First-principles data

r²SCAN+rVV10 gives trigonal Y₂O₂Se (yttrium oxyselenide) [No. 164] an average volume per atom of 17.2 A^3/atom.

r²SCAN+rVV10 gives monoclinic Hg₂₄Cd₈BTe₃₂ [No. 8] (NM calculation) an average volume per atom of 34.2 A^3/atom.

hybrid DFT (HSE06) predicts that AlPO4 [P21] has an average volume per atom of 16.0 A^3/atom. Experiment gives AlPO4 (P3121) a volume of 12.86 Å³/atom (diffraction).

r²SCAN+rVV10 gives monoclinic Ag₁₆Cd₇Ge₈NbTe₈Se₂₄ [No. 8] an average volume per atom of 27.3 A^3/atom.

DFT (r2SCAN) predicts that CaSc4Au5 [P4/mmm] has an average volume per atom of 20.1 A^3/atom.

r²SCAN+rVV10 gives Nb [Pm-3n] (no spin) an average volume per atom of 18.4 A^3/atom. In the lab, Nb (Im-3m) shows a volume of 18.07 Å³/atom (diffraction).

r²SCAN+rVV10 gives orthorhombic SrAl₂Te₂Se₂ [No. 66] an average volume per atom of 30.1 A^3/atom.

DFT (r2SCAN) predicts that orthorhombic Cd₂SnO₄ (cadmium stannate) [No. 55] has an average volume per atom of 12.7 A^3/atom. Experiment gives it a volume of 12.51 Å³/atom (diffraction).

r²SCAN+rVV10 predicts that RhAsPo [P213] has an average volume per atom of 20.8 A^3/atom.

DFT (r2SCAN) predicts that monoclinic Ag₂HgSiSeS₃ [No. 8] has an average volume per atom of 23.1 A^3/atom.

r²SCAN+U+rVV10 gives monoclinic Mn₂As₃O₆Br [No. 13] an average volume per atom of 16.0 A^3/atom.

DFT (r2SCAN) gives GdTl2 [Cmmm] an average volume per atom of 27.2 A^3/atom.

hybrid DFT (HSE06) predicts that ZrOS [P213] has an average volume per atom of 15.4 A^3/atom. Experimentally, it has a volume of 15.40 Å³/atom (diffraction).

r²SCAN+U gives triclinic Li₂Mn₃O₇ [No. 2] an average volume per atom of 9.9 A^3/atom.

r²SCAN+U predicts that HoFeO3 [Pnma] has an average volume per atom of 11.2 A^3/atom. Experimentally, it has a volume of 11.22 Å³/atom (diffraction).

r²SCAN+rVV10 predicts that BaMn2O4 [P21/c] has an average volume per atom of 13.9 A^3/atom.